Calculated properties

a mean-field microkinetic model on r2SCAN+rVV10//rev-vdW-DF2 (worse than guessing on published processes) predicts that the thermal ALD cycle MoCl4 → purge → SiH3N(CH3)2 → purge for MoSi2 on Si-terminated MoSi2(112) of the tetragonal phase (doses: 10 Pa for 2 s then 100 Pa for 10 s, with 5 s purges) (remark: this model missed its lab check; some by-products' volatility is assumed; saturation is unsure, as dense layers rebuild the surface; self-limited growth) has a net growth per cycle (GPC) of Mo at 300 °C of 2.3 atoms/nm² and a net growth per cycle (GPC) of Si at 300 °C of 4.6 atoms/nm². PBEsol ΔSCF on r2SCAN+rVV10 geometries predicts that an N atom (bonded to 2 C and Ga; accepting an H bond from O; one of 2 alike) of intact adsorbed Ga(NMe2)3 on OH-terminated α-cristobalite SiO2(101) bearing 4.9 single Si–OH groups per square nanometer (coverage 0.61 per nm²) (remark: not checked against measurements; at best metastable, as a reacted form is lower) has a core-level N 1s binding-energy shift (relative to N bonded to 2 C and Ga in gaseous Ga(NMe2)3) of 0.51 eV. PBEsol ΔSCF on r2SCAN+rVV10 geometries gives a surface Si atom (bonded to 4 Si; 1.0 Å below the adsorbate-free surface's top heavy atom; one of 2 alike) beside intact adsorbed SOCl2 on bare Si(100) in the p(2×2) buckled-dimer reconstruction (coverage 0.85 per nm²) (remark: its lab check passed, but had no case like this; at best metastable, as a reacted form is lower; a bond of the surface opens) a Si 2p3/2 core-electron binding energy (CEBE) from the adsorbate-free substrate's vacuum level on a scale anchored to one measured line of 104.54 eV and a binding energy offset of the silicon 2p3/2 photoemission peak from the substrate's own peak of 0.20 eV. r2SCAN-D4//ωB97X-D3(BJ) gives the gas-phase ion-pair formation e⁻ + IF7 → IF6⁺ + F⁻ + e⁻ (remark: not checked against measurements) a thermochemical threshold at 0 K of 8.74 eV. CCSD(T)-corrected RPA+rSE//r2SCAN+rVV10 gives HF adsorbate on 4H-SiC(000-1) with a complete C–H termination layer (coverage 1.02 per nm², intact) (remark: not checked against measurements) an Ead (negative values indicate attraction to the surface) of -0.13 eV. B3LYP-D4/C-PCM gives the third transition state in the aqueous cleavage of the Ge-Si bond of Ge(OSiH3)3-SiH3 (a cluster model of SiGe under its native oxide) by HF2⁻ (3 further explicit waters, etchant at 1 mol/L, associative path; at this point: Ge-Si breaks and H transfer) a d(Ge–Si) for the bond to the leaving group of 3.303 Å and a magnitude of the imaginary frequency ν‡ of 152 1/cm. LAK on r2SCAN geometries predicts that an O atom (bonded to 1 In, 1 Ga and 1 Zn; 3.58 Å from the defect) at interstitial H (charge -1; as a hydroxyl; nearest metals Ga at 2.4 Å, Zn at 2.5 Å, Zn at 2.5 Å, In at 2.6 Å and In at 3.1 Å) in reduced-density amorphous InGaZnO4 (ρ = 5.24 g cm⁻³) (remark: such values missed their lab check; a learned potential made the glass; metals trap two of the electrons, and in HSE06 such forms are almost never as stable as charge +1; includes a lasting rearrangement of the glass) has a ¹⁷O quadrupolar coupling constant C_Q of 3.50 MHz. transition-state theory on r2SCAN+rVV10 gives a single W adatom on Cu(100) under 3% of biaxial tension (remark: not checked against measurements; the adatom is metastable, as it's lower once it enters or rearranges the surface; functionals disagree on its spin; the prefactor is assumed, and may be tenfold off) a rate per path of the adatom exchange mechanism with a surface-layer atom at 25 °C of 5.6e+06 s⁻¹, a rate per path of the adatom exchange mechanism with a surface-layer atom at 100 °C of 7.5e+07 s⁻¹, a rate per path of the adatom exchange mechanism with a surface-layer atom at 250 °C of 1.4e+09 s⁻¹ and a rate per path of the adatom exchange mechanism with a surface-layer atom at 400 °C of 7.4e+09 s⁻¹. PBEsol ΔSCF on r2SCAN geometries predicts that a technetium atom occupying an aluminum lattice site in wurtzite aluminum nitride (charge 0, atom: N with 3 Al at 1.87 to 1.88 Å and 1 Tc at 1.99 Å, 2.0 Å from the defect) (remark: such values missed their lab check) has a N 1s core-level shift relative to the perfect crystal of 0.03 eV. dielectric-dependent range-separated hybrid r2SCAN gives an adatom of O on free-standing monolayer WSe2 (2H) under 2% biaxial compression a thermodynamically stable charge state with the Fermi level at mid-gap of 0.00 e, a maximum stable charge state of 0.00 e and a minimum stable defect charge q_min of -1 e. r2SCAN+rVV10 gives a slab model of the orthorhombic Pca21 HfO2 (001) surface (free-standing, 6 cation layers) (polar axis c, with 1 × (F⁻ added on the positive face and O replaced by F on the negative face) per 26 Å² cell) (remark: not checked against measurements) an average nearest-neighbour bond length in cation plane 1 starting from the polarisation's positive face of 2.059 Å, an average nearest-neighbour bond length in cation plane 2 starting from the polarisation's positive face of 2.139 Å, an average nearest-neighbour bond length in cation plane 3 starting from the polarisation's positive face of 2.132 Å, an average nearest-neighbour bond length in cation plane 4 starting from the polarisation's positive face of 2.132 Å, an average nearest-neighbour bond length in cation plane 5 starting from the polarisation's positive face of 2.133 Å and an average nearest-neighbour bond length in cation plane 6 starting from the polarisation's positive face of 2.086 Å. DD-PBE0 gives N on O's site in amorphous Ga-Zn oxide (Ga:Zn = 1:5) (at an O site originally bonded to Ga at 1.84 Å, Zn at 1.96 Å, Zn at 2.06 Å, Zn at 2.15 Å) (remark: a learned potential made the glass; not checked against measurements, and a related check on crystals missed; a single hole may be bound too weakly; one site in one model) a (+1/0) charge transition level below the CBM of 1.98 eV, a (0/-1) charge transition level below the CBM of 1.89 eV, a (+1/0) charge transition level above the VBM of 1.62 eV and a (0/-1) charge transition level above the VBM of 1.71 eV. PBEsol gives diffusion of the Si vacancy along the coincidence interface of tetragonal MoSi2(110) with Ta-terminated WC-type TaN(0001) (matched at 4:9 surface cells, rotated by 0.1°, TaN strained by 2.8% and 2.5%) (remark: the same calculation in r2SCAN missed its lab check; an idealized interface) an energy of the defect at the boundary minus that of the same defect in bulk MoSi2 of -1.80 eV. r2SCAN+rVV10 predicts that the short-circuited VN(111)/Pca2_1-Hf0.5Zr0.5O2(001)/VN(111) heterostructure with each electrode terminated by its N plane (8 cation planes thick, ordered alloy, rock-salt VN strained to fit the film, abrupt single-domain model, polarization counted from cubic fluorite) (remark: this method missed its lab check; an electrode reconstructed; sensitive to spin; includes any change in the interface's bonding) has an n-type Schottky barrier for P away from the electrode relative to P toward it of -1.04 eV, a change in electron barrier height on polarisation reversal (away from the electrode minus towards it, rescaled to a thick film) of -0.78 eV and an eff. screening length of -0.063 Å. PBEsol predicts that rock salt zirconium nitride in Fm-3m (remark: not checked against measurements) has a λep of 0.681, a transport electron-phonon coupling constant λtr of 0.896 and a logarithmically averaged phonon energy ħω_log of 32.2 meV. When it is measured, the electron–phonon coupling constant is 0.6266 (by McMillan's formula). r²SCAN gives H at the (10-13)[1-210] symmetric tilt grain boundary in hcp Ru (interstitial, 2.25 solute atoms per nm²) a d_min(H-Ru) of 1.92 Å, a QTAIM (Bader) atomic charge of the H solute of -0.20 e and an increase in normal expansion over the pure, solute-free grain boundary of 0.02 Å. HSE06 gives N-site OH substitutional in a freestanding hexagonal BN sheet a thermodynamically stable charge state with the Fermi level at mid-gap of 0.00 e and an only thermodynamically stable charge state of 0.00 e. r2SCAN+rVV10 gives the etch step (*Ge)SiCl3 + *Ge-Cl → *Ge-*Ge + SiCl4(g), where the two that stay were already bonded before the step (SiCl4 leaving, with a neighbour's Cl; once the site has reacted with 2 HCl) on Si0.5Ge0.5(100)(2×1) with two Cl per dimer (one on each atom) (at the Si that starts bonded to Cl at 2.03, Cl at 2.03, Cl at 2.04 and Ge at 2.43 Å, whose 2.43 Å bond breaks, 1.22 nm² cell) (remark: includes the strain of a crowded layer; may include the relief of strain in an etched pit; one random arrangement of the alloy) a zero-point correction to the reaction energy (to the separated products) of -0.03 eV. HSE06 on r2SCAN+rVV10 geometries predicts that a freestanding ZrO2 membrane with (010) faces and 6 cation layers, derived from the monoclinic P21/c polymorph (with 2 × (O replaced by NH) on each face per 27 Å² cell) (remark: not checked against measurements; sensitive to the arrangement of H) has an absolute difference in E_vac between the top and bottom surfaces of 0.00 eV and an ionisation potential shift relative to the clean slab (measured from the bulk valence band maximum, averaged over the two faces) of -2.24 eV. B3LYP-D4/C-PCM gives the second transition state for Si-N bond cleavage in the silicon nitride cluster model Si(OH)3-N(SiH3)2 by H3PO4 in water (3 further explicit waters, etchant at 1 mol/L, associative path; at this point: Si-N breaks) a d(Si–N) for the bond to the leaving group of 2.338 Å and a magnitude of the imaginary frequency ν‡ of 128 1/cm. LDA on r2SCAN+rVV10 geometries gives polar orthorhombic Pca2₁ HfO2 with Al on an Hf site paired with a vacant O site at the 180° domain wall on (010) (with the tetragonal pattern reversed and the polar layers in register, which is locally Pbca, charge +1, defect at (0, 0, 0) and (-0.25, -0.25, -0.25) of the non-polar parent's cell, 3-fold O site, one defect per 53 Å² of wall) (remark: not checked against measurements; the defect partly reverses its neighbours; the defect changes its form as the wall passes; uncorrected for its images' field, which can attract the wall) an abs(ΔE) between the two domains of 0.166 eV. optB88-vdW//rev-vdW-DF2 gives H2* dissociation to 2 H* on Mo(110) pre-covered with 8.9 Cl atoms/nm² (1.12 nm² cell) (remark: the same calculation in rev-vdW-DF2 missed its lab check on clean surfaces' barriers; the layer rearranges into a higher form than its reference, and a lower one may exist) an Ea of the reverse step, with the products adsorbed apart as the reference of 0.89 eV. r2SCAN molecular dynamics predicts that one impact of a neutral 6.8 eV Xe atom on bare Pt(111) (incident at 45° from the normal, on a line that passes 1.09 Å from Pt at the top and 1.00 Å from Pt at the top, slab at 0 K, depths below the host's highest atom, negative above it) (remark: one trajectory, not a mean) has a projectile kinetic energy at 1.3 fs of 6.85 eV, a projectile kinetic energy at 24 fs of 6.89 eV, a projectile kinetic energy at 44.4 fs of 6.91 eV, a projectile kinetic energy at 64.9 fs of 6.78 eV, a projectile kinetic energy at 85.7 fs of 6.34 eV and a projectile kinetic energy at 107.9 fs of 4.50 eV. harmonic transition-state theory on rev-vdW-DF2 gives the reaction Ni(tmeda)Cl2* → Ni(CH3N(CH2)CH2CH2N(CH3)CH3)Cl2* + H* on Al/Ni-terminated NiAl(110) precovered with 6.1 Cl per nm² (1.64 nm² cell, tmeda: tetramethylethylenediamine) (remark: this method missed its lab check on clean surfaces' barriers; the search may have missed a lower arrangement of the layer; the barrier may be too low, as DFT didn't follow the whole path; any barrier to entering the layer is left out; may be too fast, as any rise to the separated fragments isn't counted) a log10 of the reactive sticking probability at 300 °C, assuming no blocking by the layer of 0.0.